Computed values

| Crystal | Symmetry | System | Functional | Volume [Å3/atom] | experimental value |
|---|---|---|---|---|---|
| MgGaBSe2STe | P1 | - | HSE | 23.9 | - |
| W2TaHfGe2 | P4mm, tetragonal | - | MS-B86bl | 16.7 | - |
| TiHf2O5 | Cmc21, orthorhombic | at a pressure of 6 GPa | r²SCAN | 13.2 | - |
| Zn12Mo | Im-3, cubic | - | r2SCAN+rVV10 | 14.9 | - |
| ordered SnSe0.25S0.75Te | Cm, monoclinic | - | rev-vdW-DF2 | 28.2 | - |
| GeSe | P63/mmc | at 0.5 GPa | GGA-PBEsol | 21.7 | GeSe (Pnma) at ambient pressure: volume = 22.91 Å³/atom (diffraction) |
| Ga7P2N2Sb3 | R3m | - | PET-OMat-S (machine-learned potential) | 21.7 | - |
| Hf6TaZr | Amm2, orthorhombic | - | r²SCAN | 21.9 | - |